Calculated properties

EuMnRhGe2 [No. 119] was studied in r2SCAN meta-GGA, where its formation energy per atom equals -0.70 eV/atom.
K2AgIrCl6 [No. 148] was studied in r2SCAN+rVV10, where its formation energy per atom equals -1.37 eV/atom.
Au3Ge [No. 25] was studied in r2SCAN meta-GGA, where its formation energy per atom equals 0.15 eV/atom.
Within r2SCAN meta-GGA, Li2CuO2F [No. 12] is found to have a formation energy per atom of -1.88 eV/atom.
Within r2SCAN meta-GGA, PdCu [No. 166] is found to have a formation energy per atom of -0.09 eV/atom. When PdCu (Pm-3m) is measured, the formation enthalpy is -25.3 kJ/mol, or -0.131 eV/atom.
Within r2SCAN+rVV10, La2AuGaTe5 [No. 36] is found to have a formation energy per atom of -1.11 eV/atom.
La3Rh4Sn4 [Immm] was studied in r2SCAN meta-GGA, where its formation energy per atom equals -0.84 eV/atom.
KCe2CuS5 [No. 140] was studied in r2SCAN meta-GGA, where its formation energy per atom equals -1.69 eV/atom.
Pu7O12 [R-3] was studied in r2SCAN meta-GGA, where its formation energy per atom equals -3.53 eV/atom.
Within r2SCAN meta-GGA, Li2CaGeSe4 [No. 121] is found to have a formation energy per atom of -1.24 eV/atom.
Within r2SCAN meta-GGA, Fe3AuO [No. 63] is found to have a formation energy per atom of -0.34 eV/atom.
NbCrAl [No. 38] was studied in r2SCAN meta-GGA, where its formation energy per atom equals -0.16 eV/atom.
BaMg4Zn2 [No. 65] was studied in r2SCAN meta-GGA, where its formation energy per atom equals -0.12 eV/atom.
Sr2Pt2Ga [No. 15] was studied in r2SCAN meta-GGA, where its formation energy per atom equals -0.95 eV/atom.
CaCuP [P-6m2] was studied in r2SCAN meta-GGA, where its formation energy per atom equals -0.96 eV/atom.
La6IrPd3 [No. 14] was studied in r2SCAN meta-GGA, where its formation energy per atom equals -0.67 eV/atom.
Co4SbAs3 [No. 6] was studied in r2SCAN meta-GGA, where its formation energy per atom equals -0.10 eV/atom.
Within r2SCAN+rVV10, Cd(NH3)2S [C2/c] is found to have a formation energy per atom of -0.41 eV/atom.
Within r2SCAN meta-GGA, BaCaZn2 [Amm2] is found to have a formation energy per atom of -0.18 eV/atom.
Within r2SCAN meta-GGA, YMnGe [Pnma] is found to have a formation energy per atom of -0.70 eV/atom.
Within r2SCAN+rVV10, Cs3HgCl5 [No. 62] is found to have a formation energy per atom of -1.87 eV/atom.
Zr4Ru7Ge6 [No. 229] was studied in r2SCAN meta-GGA, where its formation energy per atom equals -0.68 eV/atom.
Within r2SCAN+rVV10, RbSrCl3 [No. 221] is found to have a formation energy per atom of -2.60 eV/atom.
LaTiAsO [No. 129] was studied in r2SCAN meta-GGA, where its formation energy per atom equals -2.25 eV/atom.
Within r2SCAN meta-GGA, Zr2TiAgN [No. 123] is found to have a formation energy per atom of -0.85 eV/atom.
Ca2GeP2 [No. 36] was studied in r2SCAN meta-GGA, where its formation energy per atom equals -0.94 eV/atom.
Within r2SCAN meta-GGA, FeCo7 [R-3m] is found to have a formation energy per atom of -0.05 eV/atom.
Within r2SCAN meta-GGA, Mg7Au2 [P-3m1] is found to have a formation energy per atom of -0.31 eV/atom.
Within r2SCAN meta-GGA, LaYNiRh [No. 38] is found to have a formation energy per atom of -0.55 eV/atom.
CsTlO [No. 12] was studied in r2SCAN+rVV10, where its formation energy per atom equals -1.13 eV/atom.
Ag2InF6 [P21/c] was studied in r2SCAN meta-GGA, where its formation energy per atom equals -1.90 eV/atom.
NaPbCrF6 [No. 163] was studied in r2SCAN+U, where its formation energy per atom equals -2.91 eV/atom.